Simulation summary

r²SCAN predicts that N$_{O}$ (site 4 of 4) in LuScSi$_2$O$_7$ (C2, monoclinic) (1 of 21 replaced) has a unit cell dimension a of 6.631 Å, a b-axis lattice constant of 8.686 Å, a c-axis lattice parameter of 4.714 Å, a mean nearest-neighbor distance d$_{NN}$ of the dopant site of 1.704 Å and a ΔV$_{atom}$/V$_{atom}$ of 0.887 %. PBE+D3(BJ) gives Nb$_{W}$ (next to 6 Se) in WMoSSe$_3$ (P3m1, trigonal) (doped with 25% niobium) a unit cell dimension a of 3.260 Å, a c-axis lattice parameter of 25.07 Å, a mean dopant–neighbour distance over the 6 closest atoms of 2.563 Å and a ΔV$_{atom}$/V$_{atom}$ of 0.610 %. r²SCAN gives As substituting for Si in TaSi2 (P3212) (1 in 18) a unit cell dimension a of 4.790 Å, a c-axis lattice parameter of 6.574 Å, a mean dopant–neighbour distance over the 14 closest atoms of 2.876 Å and a ΔV$_{atom}$/V$_{atom}$ of 0.616 %. PBE gives Ga$_{Cd}$ in Pb$_2$CdS$_2$Se (P3m1, trigonal) (1 of 4 replaced) a unit cell dimension a of 4.156 Å, a c-axis lattice parameter of 10.23 Å, a mean dopant–neighbour distance over the 6 closest atoms of 2.798 Å and a ΔV$_{atom}$/V$_{atom}$ of -0.728 %. PBE predicts that PtPdSi2 (Pmc21) has a unit cell dimension a of 3.551 Å, a b-axis lattice constant of 6.081 Å, a c-axis lattice parameter of 5.639 Å, a density of 9.757 g/cc, an average nearest-neighbor distance of 2.447 Å and a smallest interatomic separation of 2.428 Å. PBE gives S substituting for Te (next to 3 Bi) in a sheet of GeBi2Te4 (1 in 16) a unit cell dimension a of 4.314 Å, a separation of the outermost nuclei along the surface normal of 11.39 Å, a mean dopant–neighbour distance over the 3 closest atoms of 2.764 Å and a relative change in area per atom of -1.033 %. PBE+D3(BJ) gives Sb$_2$SeTe$_2$ (R3m, rhombohedral) a unit cell dimension a of 4.186 Å, a c-axis lattice parameter of 29.03 Å, a density of 6.534 g/cc, an average nearest-neighbor distance of 2.948 Å and a mean layer spacing of 9.675 Å. r²SCAN gives Ga$_{Zn}$ in Cu$_2$ZnGeTe$_4$ (I$\bar{4}$2m, tetragonal) (1 of 4 replaced) a unit cell dimension a of 6.064 Å, a c-axis lattice parameter of 11.95 Å, a mean dopant–neighbour distance over the 4 closest atoms of 2.663 Å and a ΔV$_{atom}$/V$_{atom}$ of 0.914 %. PBEsol predicts that MnCo (P$\bar{6}$m2, hexagonal) has a unit cell dimension a of 2.435 Å, a c-axis lattice parameter of 3.898 Å, a density of 9.450 g/cc, an average nearest-neighbor distance of 2.403 Å and a smallest interatomic separation of 2.403 Å. r2SCAN+rVV10 gives N substituting for C (site 5 of 5) in Sn6C5Ge (P3m1) (1 in 15) a unit cell dimension a of 3.643 Å, a c-axis lattice parameter of 18.46 Å, a mean dopant–neighbour distance over the 4 closest atoms of 2.223 Å and a ΔV$_{atom}$/V$_{atom}$ of 0.272 %. PBE+D3(BJ) gives NbWN2I2 (No. 8) a unit cell dimension a of 11.94 Å, a b-axis lattice constant of 3.256 Å, a c-axis lattice parameter of 5.632 Å, a density of 8.558 g/cc, an average nearest-neighbor distance of 2.308 Å and a conventional unit cell angle β of 98.19 °. r²SCAN gives rutile HfO2 (P42/mnm) a unit cell dimension a of 4.816 Å and a c-axis lattice parameter of 3.206 Å. PBEsol predicts that Sn$_{Ga}$ (site 2 of 2) in Ga$_3$AlAs$_4$ (P$\bar{4}$m2, tetragonal) (8.33% Sn doping, +1% biaxial strain in the (001) plane) has a unit cell dimension a of 4.066 Å, a mean dopant–neighbour distance over the 4 closest atoms of 2.631 Å and a ΔV$_{atom}$/V$_{atom}$ of 1.476 %. r²SCAN predicts that Se$_{Te}$ in Li$_2$ZrTeO$_6$ (R3, rhombohedral) (1 of 4 replaced) has a unit cell dimension a of 5.132 Å, a c-axis lattice parameter of 13.79 Å, a mean dopant–neighbour distance over the 6 closest atoms of 1.818 Å and a ΔV$_{atom}$/V$_{atom}$ of -1.871 %. PBEsol predicts that Au$_2$P$_3$ (C2/m, monoclinic) has a unit cell dimension a of 5.856 Å, a b-axis lattice constant of 14.53 Å, a c-axis lattice parameter of 4.678 Å, a density of 8.619 g/cc, an average nearest-neighbor distance of 2.262 Å and a conventional unit cell angle β of 109.5 °. In the lab, it shows a = 5.863, b = 14.439, c = 4.674 Å (X-ray diffraction, on the paper's own axes). r²SCAN gives Te$_{Sn}$ in vacancy-ordered double perovskite Cs$_2$SnCl$_6$ (1 of 4 replaced) a unit cell dimension a of 10.50 Å, a mean dopant–neighbour distance over the 6 closest atoms of 2.558 Å and a ΔV$_{atom}$/V$_{atom}$ of 0.522 %. PBEsol gives GaBSb2 (R3m) a unit cell dimension a of 3.994 Å and a c-axis lattice parameter of 19.97 Å. PBE predicts that S$_{N}$ (next to 4 Mo and 2 W) in WMoN$_2$ (Pmm2, orthorhombic) (doped with 25% sulfur) has a unit cell dimension a of 2.957 Å, a b-axis lattice constant of 2.971 Å, a c-axis lattice parameter of 5.187 Å, a mean dopant–neighbour distance over the 6 closest atoms of 2.360 Å and a ΔV$_{atom}$/V$_{atom}$ of 10.59 %. PBEsol gives Ru$_2$GaP (P2$_1$, monoclinic) a unit cell dimension a of 4.715 Å, a b-axis lattice constant of 4.766 Å, a c-axis lattice parameter of 4.804 Å, a density of 9.343 g/cc, an average nearest-neighbor distance of 2.340 Å and a conventional unit cell angle β of 94.37 °. PBEsol predicts that Ge$_{Bi}$ in Li$_6$SbBi (R$\bar{3}$m, rhombohedral) (-0.5% biaxial strain in the (0001) plane (cubic {111}), 1 in 4 substituted) has a unit cell dimension a of 4.621 Å, a c-axis lattice parameter of 22.71 Å, a mean dopant–neighbour distance over the 8 closest atoms of 2.729 Å and a ΔV$_{atom}$/V$_{atom}$ of -0.557 %. PBE gives Cd3ZnSe4 (P-43m) a unit cell dimension a of 6.083 Å, a density of 5.300 g/cc, an average nearest-neighbor distance of 2.572 Å and a mean bond length at the Se site for 4-fold coordination of 2.636 Å. r²SCAN gives Ta$_{Re}$ in cubic ReO$_3$ (doped with 11.1% tantalum) a unit cell dimension a of 3.779 Å, a mean dopant–neighbour distance over the 6 closest atoms of 1.950 Å and a ΔV$_{atom}$/V$_{atom}$ of 1.104 %. r²SCAN gives Cs$_2$PtF$_6$ (Fm$\bar{3}$m, cubic) a unit cell dimension a of 9.033 Å, a density of 5.181 g/cc, an average nearest-neighbor distance of 2.228 Å and an average F nearest-neighbor distance of 1.948 Å. Experimentally, it has a = 9.055 Å (X-ray powder diffraction). PBE+D3(BJ) gives Ga2SeS (P3m1) a unit cell dimension a of 3.694 Å and a c-axis lattice parameter of 31.35 Å. PBEsol gives Mg$_4$Se$_3$Te (Cm, monoclinic) a unit cell dimension a of 15.73 Å, a b-axis lattice constant of 4.308 Å, a c-axis lattice parameter of 7.443 Å, a density of 3.445 g/cc, an average nearest-neighbor distance of 2.597 Å and a conventional unit cell angle β of 118.1 °. r²SCAN gives Ge$_{Si}$ in LaPt$_3$Si (Pmm2, orthorhombic) (1 of 6 replaced) a unit cell dimension a of 4.139 Å, a b-axis lattice constant of 4.148 Å, a c-axis lattice parameter of 5.489 Å, a mean dopant–neighbour distance over the 5 closest atoms of 2.452 Å and a ΔV$_{atom}$/V$_{atom}$ of 0.559 %. PBEsol gives MnS (R$\bar{3}$m, rhombohedral) a unit cell dimension a of 3.579 Å and a c-axis lattice parameter of 8.655 Å. PBE gives 2H-CuAlO$_2$ (-2.4% biaxial strain in the (0001) plane) a unit cell dimension a of 2.813 Å and a c-axis lattice parameter of 11.48 Å. As measured, unstrained CuAlO2 (P63/mmc) has a = 2.863, c = 11.314 Å. PBEsol gives Mg$_{10}$InAs (Amm2, orthorhombic) a unit cell dimension a of 10.22 Å, a b-axis lattice constant of 3.236 Å and a c-axis lattice parameter of 15.81 Å. PBEsol predicts that a sheet of AsSbSTe2 (under +1.5% of biaxial strain in its plane) has a unit cell dimension a of 4.058 Å and a separation of the outermost nuclei along the surface normal of 6.752 Å. LDA gives CoAg (P-6m2) a unit cell dimension a of 2.641 Å, a c-axis lattice parameter of 4.392 Å, a density of 10.44 g/cc, an average nearest-neighbor distance of 2.641 Å and a smallest interatomic separation of 2.641 Å. PBE gives Ga$_4$PAs$_3$ (I$\bar{4}$2m, tetragonal) a unit cell dimension a of 5.686 Å and a c-axis lattice parameter of 11.37 Å.